Calculated properties

In₂NTi₆ (#164) / r2SCAN / cell parameter a: 5.932 Å / c: 4.793 Å / mass density: 6.035 g cm⁻³ / mean nearest-neighbour (NN) spacing: 2.274 Å / shortest center-to-vertex distance in the Ti coordination polyhedron: 2.080 Å / longest Ti–X distance (X = first-shell neighbor): 2.080 Å
Al₂B₃Ga₂N₇ (#44) / r2SCAN / cell parameter a: 2.850 Å / b lattice parameter: 2.855 Å / c: 29.54 Å / mass density: 4.476 g cm⁻³ / mean nearest-neighbour (NN) spacing: 1.743 Å
BiS2 (C2/m), +0.8% uniaxial strain along [001] / r²SCAN+D3(BJ) / cell parameter a: 15.83 Å / b lattice parameter: 4.013 Å / c: 11.50 Å / mass density: 6.269 g cm⁻³ / mean nearest-neighbour (NN) spacing: 2.431 Å / shortest center-to-vertex distance in the Bi coordination polyhedron: 2.612 Å
rutile-type O₂Ru / r2SCAN / cell parameter a: 4.483 Å / c: 3.112 Å / mass density: 7.064 g cm⁻³ / mean nearest-neighbour (NN) spacing: 1.936 Å; vs experimental value: a = 4.49, c = 3.106 Å, density = 6970 kg/m³ (tetragonal, 298 K)
C₄H₈Cl₂N₈Zn (#14), under 6 GPa pressure / r²SCAN+D3(BJ) / cell parameter a: 4.743 Å / b lattice parameter: 12.94 Å / c: 13.96 Å / mass density: 2.362 g cm⁻³ / mean nearest-neighbour (NN) spacing: 1.228 Å / shortest center-to-vertex distance in the Cl coordination polyhedron: 2.156 Å; vs experimental value: C4H8Cl2N8Zn (P21/c): a = 4.931, b = 14.616, c = 15.503 Å (single crystal, 293 K, single-crystal X-ray diffraction, on the paper's own axes)
MgTe₇Zn₆ (#160) / r2SCAN / cell parameter a: 4.352 Å / c: 74.89 Å / mass density: 5.311 g cm⁻³ / mean nearest-neighbour (NN) spacing: 2.654 Å
GeNiTi (#189), under 5 GPa pressure / r2SCAN / cell parameter a: 6.151 Å / c: 3.666 Å / mass density: 7.432 g cm⁻³ / mean nearest-neighbour (NN) spacing: 2.438 Å / shortest center-to-vertex distance in the Ni coordination polyhedron: 2.355 Å / longest Ni–X distance (X = first-shell neighbor): 2.915 Å; vs experimental value: GeNiTi (NiTiSi type, Pnma) at ambient pressure: density = 7.11 g/cm³ (293 K, X-ray density, X-ray diffraction)
CuNiSrZn (#160) / r2SCAN / cell parameter a: 4.187 Å / c: 15.70 Å / mass density: 5.753 g cm⁻³ / mean nearest-neighbour (NN) spacing: 2.559 Å
MnGa2Al6 (P-62m), -2% uniaxial strain along [0001] / r2SCAN / cell parameter a: 7.142 Å / c: 3.096 Å / mass density: 4.325 g cm⁻³ / mean nearest-neighbour (NN) spacing: 2.531 Å / shortest center-to-vertex distance in the Ga coordination polyhedron: 2.669 Å / longest Ga–X distance (X = first-shell neighbor): 2.766 Å
F₆NO₂Pt (#65), +1.6% uniaxial deformation along [010] / r²SCAN+D3(BJ) / cell parameter a: 6.517 Å / b lattice parameter: 6.987 Å / c: 5.497 Å / mass density: 4.711 g cm⁻³ / mean nearest-neighbour (NN) spacing: 1.673 Å / shortest center-to-vertex distance in the F coordination polyhedron: 1.897 Å
GeNi₂Zr (#194), +2.4% biaxial strain parallel to (0001) / r2SCAN / cell parameter a: 4.126 Å / c: 7.971 Å / mass density: 7.948 g cm⁻³ / mean nearest-neighbour (NN) spacing: 2.522 Å / shortest center-to-vertex distance in the Ni coordination polyhedron: 2.475 Å / longest Ni–X distance (X = first-shell neighbor): 2.735 Å
HfTi2Ga4 (Immm) / PBEsol / cell parameter a: 3.141 Å / b lattice parameter: 4.093 Å / c: 17.54 Å / mass density: 8.147 g cm⁻³ / mean nearest-neighbour (NN) spacing: 2.573 Å
Fr₈HfTe₈Zr (#38) / HSE06 / cell parameter a: 11.16 Å / b lattice parameter: 11.21 Å / c: 15.61 Å / mass density: 5.229 g cm⁻³ / mean nearest-neighbour (NN) spacing: 3.287 Å
TaSbRh6 (P4/mmm), -1.2% uniaxial strain along [110] / r2SCAN / cell parameter a: 3.873 Å / c: 7.846 Å / mass density: 12.99 g cm⁻³ / mean nearest-neighbour (NN) spacing: 2.711 Å / shortest center-to-vertex distance in the Rh coordination polyhedron: 2.708 Å / longest Rh–X distance (X = first-shell neighbor): 2.805 Å
Br₃ClI₂Rb₂W (#42) / r2SCAN / cell parameter a: 10.97 Å / b lattice parameter: 10.99 Å / c: 10.45 Å / mass density: 4.657 g cm⁻³ / mean nearest-neighbour (NN) spacing: 2.821 Å / shortest center-to-vertex distance in the Rb coordination polyhedron: 3.788 Å
CMn₂ (#58), +1.6% uniaxial deformation along [010] / PBEsol / cell parameter a: 4.329 Å / b lattice parameter: 4.686 Å / c: 2.779 Å / mass density: 7.181 g cm⁻³ / mean nearest-neighbour (NN) spacing: 1.914 Å / shortest center-to-vertex distance in the C coordination polyhedron: 1.914 Å
Li₂MgNa₂Te₄Zn (#8), +3.6% uniaxial deformation along [010] / HSE06 / cell parameter a: 17.06 Å / b lattice parameter: 4.697 Å / c: 7.775 Å / mass density: 3.946 g cm⁻³ / mean nearest-neighbour (NN) spacing: 2.805 Å / shortest center-to-vertex distance in the Na coordination polyhedron: 3.106 Å
Mg3Hg4Se2Te5 (R3m), +0.8% uniaxial strain along [0001] / HSE06 / cell parameter a: 4.514 Å / c: 77.69 Å / mass density: 6.072 g cm⁻³ / mean nearest-neighbour (NN) spacing: 2.741 Å / shortest center-to-vertex distance in the Te coordination polyhedron: 2.779 Å / longest Te–X distance (X = first-shell neighbor): 2.849 Å
PdNi5Te6Se2 (R3m), +2% biaxial strain in the (0001) plane / r2SCAN / cell parameter a: 7.578 Å / c: 18.24 Å / mass density: 7.268 g cm⁻³ / mean nearest-neighbour (NN) spacing: 2.480 Å / shortest center-to-vertex distance in the Ni coordination polyhedron: 2.335 Å / longest Ni–X distance (X = first-shell neighbor): 2.601 Å
ordered In₀.₅Ga₀.₅P (#156), -0.75% biaxial strain parallel to (0001) / r2SCAN / cell parameter a: 3.971 Å / c: 6.642 Å / mass density: 4.513 g cm⁻³ / mean nearest-neighbour (NN) spacing: 2.406 Å / shortest center-to-vertex distance in the In coordination polyhedron: 2.492 Å / longest In–X distance (X = first-shell neighbor): 2.554 Å
Be₄FeSi (#216) / r2SCAN / cell parameter a: 5.812 Å / mass density: 4.059 g cm⁻³ / mean nearest-neighbour (NN) spacing: 2.166 Å
CoNbPtRu (#47), +1.5% biaxial strain parallel to (001) / r2SCAN / cell parameter a: 3.798 Å / b lattice parameter: 3.828 Å / c: 3.908 Å / mass density: 13.09 g cm⁻³ / mean nearest-neighbour (NN) spacing: 2.696 Å / shortest center-to-vertex distance in the Nb coordination polyhedron: 2.696 Å
Ba2YNbO6 (Fm-3m), +1% uniaxial strain along [111] / PBEsol / cell parameter a: 8.417 Å / mass density: 6.154 g cm⁻³ / mean nearest-neighbour (NN) spacing: 2.207 Å / shortest center-to-vertex distance in the O coordination polyhedron: 1.989 Å / longest O–X distance (X = first-shell neighbor): 2.219 Å / mean strain normal to the load axis: -0.304 %; vs experimental value: unstrained Ba2YNbO6 (Fm-3m): a = 8.441 Å (X-ray powder diffraction); unstrained Ba2YNbO6 (Fm-3m): density = 6.11 g/cm³
CuO₆V₂ (#2), -1% uniaxial deformation along [001] / HSE06 / cell parameter a: 3.606 Å / b lattice parameter: 5.065 Å / c: 6.727 Å / mass density: 3.697 g cm⁻³ / mean nearest-neighbour (NN) spacing: 1.719 Å / shortest center-to-vertex distance in the O coordination polyhedron: 1.629 Å; vs experimental value: CuO6V2 (triclinic, P-1): a = 9.168, b = 3.543, c = 6.478 Å (crystal structure determination, on the paper's own axes)
ClFH₈N₂ (#216), under 7.5 GPa pressure / HSE06 / cell parameter a: 6.871 Å / mass density: 1.853 g cm⁻³ / mean nearest-neighbour (NN) spacing: 1.183 Å / shortest center-to-vertex distance in the F coordination polyhedron: 1.940 Å / longest F–X distance (X = first-shell neighbor): 1.940 Å / relative volume change: -15.58 %
AgCu₅Ru₂ (#156), +3% uniaxial deformation along [0001] / r2SCAN / cell parameter a: 2.614 Å / c: 17.81 Å / mass density: 9.889 g cm⁻³ / mean nearest-neighbour (NN) spacing: 2.590 Å / shortest center-to-vertex distance in the Ru coordination polyhedron: 2.614 Å / longest Ru–X distance (X = first-shell neighbor): 2.980 Å
MoNb₂NiTi₂ (#99), -3% biaxial strain parallel to (110) / r2SCAN / cell parameter a: 3.164 Å / c: 9.292 Å / mass density: 7.806 g cm⁻³ / mean nearest-neighbour (NN) spacing: 2.618 Å / shortest center-to-vertex distance in the Nb coordination polyhedron: 2.595 Å / longest Nb–X distance (X = first-shell neighbor): 3.249 Å
HfS₂Te₂Zr, ultrathin sheet / r2SCAN / cell parameter a: 3.811 Å / b lattice parameter: 6.599 Å / mean nearest-neighbour (NN) spacing: 2.657 Å / distance between the outermost atomic planes: 3.753 Å / shortest center-to-vertex distance in the S coordination polyhedron: 2.532 Å / longest S–X distance (X = first-shell neighbor): 2.586 Å
CrN₃Ti₂ (#139), -2.25% biaxial strain parallel to (001) / PBEsol / cell parameter a: 2.887 Å / c: 12.57 Å / mass density: 6.014 g cm⁻³ / mean nearest-neighbour (NN) spacing: 2.016 Å / shortest center-to-vertex distance in the Ti coordination polyhedron: 1.989 Å / longest Ti–X distance (X = first-shell neighbor): 2.205 Å
Ag₅Au₅Pt₂ (#47) / r2SCAN / cell parameter a: 4.046 Å / b lattice parameter: 4.119 Å / c: 12.23 Å / mass density: 15.60 g cm⁻³ / mean nearest-neighbour (NN) spacing: 2.856 Å / shortest center-to-vertex distance in the Au coordination polyhedron: 2.822 Å
As₂Nb (#12) / r2SCAN / cell parameter a: 9.370 Å / b lattice parameter: 3.415 Å / c: 7.837 Å / mass density: 7.386 g cm⁻³ / mean nearest-neighbour (NN) spacing: 2.609 Å / ∠(a, c) of the conventional cell: 119.5 °; vs experimental value: a = 9.356, b = 3.383, c = 7.797 Å (powder X-ray diffraction, on the paper's own axes), density = 7.41 g/cm³ (monoclinic)
C₆H₁₂N₂PdS₄ (#2), -3% biaxial strain parallel to (100) / HSE06+D3 / cell parameter a: 6.655 Å / b lattice parameter: 6.821 Å / c: 7.372 Å / mass density: 2.048 g cm⁻³ / mean nearest-neighbour (NN) spacing: 1.274 Å / shortest center-to-vertex distance in the Pd coordination polyhedron: 2.307 Å; vs experimental value: C6H12N2PdS4 (P-1): a = 6.482, b = 7.034, c = 7.68 Å (295 K, X-ray diffraction, on the paper's own axes)